r²SCAN+rVV10 run on Sc6Sn2O (P-3m1, No. 164) (remark: the magnetic order is undecided) finished: highest magnetic moment on any atom = 0.35 μ_B, saturation magnetic polarisation Js = 0.31 T, spin polarization ratio at the Fermi energy (absolute value) = 4 %, energetic preference for ferromagnetism over the lowest-lying alternative ordering = 2 meV per magnetic atom
r²SCAN run on MgCoSi2 (110) surface (Cmcm, No. 63), no spin finished: surface energy γ = 1.23 J/m2
a hybrid's calculation of manganese's light (HSE06 ΔSCF on r²SCAN+U's structure, scaled to measurement) run on MgCdSe2 (Pna21, No. 33) finished: Mn²⁺ emission energy = 2.188 eV
r²SCAN run on CaOsO3 (Pnma, No. 62) finished: mass density = 8.05 g/cc, energy above the lowest-energy combination of other phases = 86 meV atom⁻¹, cohesive energy Ec = 5.71 eV per atom, total density of states (TDOS) at EF = 0.30 per eV per atom
r²SCAN+rVV10 run on Ba3Ge2Se7 (P21/c, No. 14) finished: volume per atom = 30.3 A^3/atom
r²SCAN run on Zr4BN3 (C2/m, No. 12) finished: enthalpy of formation = -1.64 eV per atom
r²SCAN+rVV10 run on thorium nitride chloride (P4/nmm, No. 129) finished: enthalpy of formation = -2.51 eV per atom
r²SCAN run on Li3Ba2TaN4 (C2/c, No. 15) finished: mass density = 5.73 g/cc, energy above the lowest-energy combination of other phases = -9 meV atom⁻¹, cohesive energy Ec = 4.62 eV per atom
r²SCAN run on Nb5Ru (Cmmm), (131) surface (remark: on (131), with the saddle 2.19 eV below the gas) finished: DFT-r2SCAN reaction barrier for N2 dissociation starting from the free molecule and clean surface = 0.00 eV
r²SCAN run on Sr3OTe2 (C2/c, No. 15) finished: high-frequency dielectric constant ε∞ (r2SCAN) = 4.80
r²SCAN run on ThHfZr2C4 (R3m, No. 160) finished: B0 = 202 GPa
r²SCAN run on C14 HfFe2 (P63/mmc, No. 194) finished: calculated energy gap = 0.00 eV